First-principles data

NbCrN2 [P3m1] / GGA-PBEsol / total magnetic moment per atom 0.32 μB per atom
Pt₂NiCuAl₅ [P3m1, #156], under uniaxial strain of -0.75% in the [0001] direction / GGA-PBEsol (remark: doubtful) / ΔE vs. the undeformed cell 0.248 meV atom⁻¹
In6TeS2Se3, sheet / GGA-PBE (remark: doubtful) / ionisation energy 5.87 eV
AgBS₂ [R3m, #160] / PET-OMAD-S (machine-learned potential) / elastic stiffness constant C11 66.74 GPa / elastic stiffness constant C12 67.94 GPa / elastic stiffness constant C13 70.94 GPa / elastic stiffness constant C33 234.4 GPa / elastic stiffness constant C44 16.72 GPa
rock-salt magnesium sulfide [Fm-3m, #225], under uniaxial strain of -1.5% in the [001] direction / WC / theoretical bandgap energy 2.52 eV
AlBNP [P-6m2, #187], +2% biaxial strain in (0001), no Poisson relaxation / PET-OMat-S+D3(BJ) (machine-learned potential) / ΔE vs. the undeformed cell 20.43 meV atom⁻¹ / ⟨σ∥⟩ (tension positive) 10.98 GPa
Zn₅S₂SeTe₂ [Imm2, #44] / GGA-PBE / mean atomic volume 24.4 Å^3/atom
Ca₂SrP₂O₈ [R-3m, #166], +3.6% axial strain along [0001] at fixed cross-section / r²SCAN / mean distance to the closest neighbouring atom 1.757 Å / minimum first-shell distance around O 1.540 Å / longest O–neighbour distance in the first coordination sphere 1.545 Å
ZrSiC₂ [P3m1, #156], 25% unlike-species pairs, P3m1 ordering / PET-OMAD-S (machine-learned potential) / energy per atom referenced to the P63mc atomic arrangement -46.59 meV atom⁻¹
magnesium hafnate [R3m, #160] / MACE-MPA-0 (machine-learned potential) / elastic stiffness constant C11 203.4 GPa / elastic stiffness constant C12 118.1 GPa / elastic stiffness constant C13 64.80 GPa / elastic stiffness constant C33 174.8 GPa / elastic stiffness constant C44 -30.65 GPa
FeCoNiAl [P4mm, #99], under +1.5% shear between [100] and [001] / DFT-LDA / near-Fermi-level density of states (DOS, window half-width ≈ 0.2 eV) 0.873 states/eV per atom / mean magnitude of the group velocity on the Fermi surface 2.483 10⁵ m/s / spin polarization near EF -58.41 % / highest spin moment of any atom 2.913 μ_B
nickel(II) sulfide [Fm-3m, #225], under biaxial strain of +1% in the (001) plane / WC / theoretical bandgap energy 0.00 eV; vs measured: unstrained NiS (hexagonal NiAs-type, low-temperature phase, P63/mmc): band gap 0.15 eV (single crystal, optical reflectivity)